Simulation summary

BaIr2Ni (R3m) was studied in PET-OMat-S (machine-learned potential), where its V/N equals 23.0 Å^3/atom. BeHgZn2Te4 (I-4) was studied in DFT-HSE06, where its V/N equals 28.5 Å^3/atom. Pt3Ag2 (P-3m1) was studied in DFT-PBEsol, where its V/N equals 15.5 Å^3/atom. Sr2Ru4Si2AsP (Amm2) (-1% [010] uniaxial strain) was studied in mBEEF, where its V/N equals 18.3 Å^3/atom. Within DFT-PBEsol, AlBiS2 (P2/c) is found to have a V/N of 21.6 Å^3/atom. CaZr2Pt2 (I4/mmm) was studied in HISS, where its V/N equals 22.9 Å^3/atom. Sr6S5Se (C2/m) (+1.5% (001) biaxial strain) was studied in DFT-HSE06, where its V/N equals 28.5 Å^3/atom. Experimentally, ZrTiSe4 (P2/m) has a volume of 23.13 Å³/atom (diffraction). ZrTiSe4 (P2/m) was studied in r²SCAN+D3(BJ), where its V/N equals 23.7 Å^3/atom.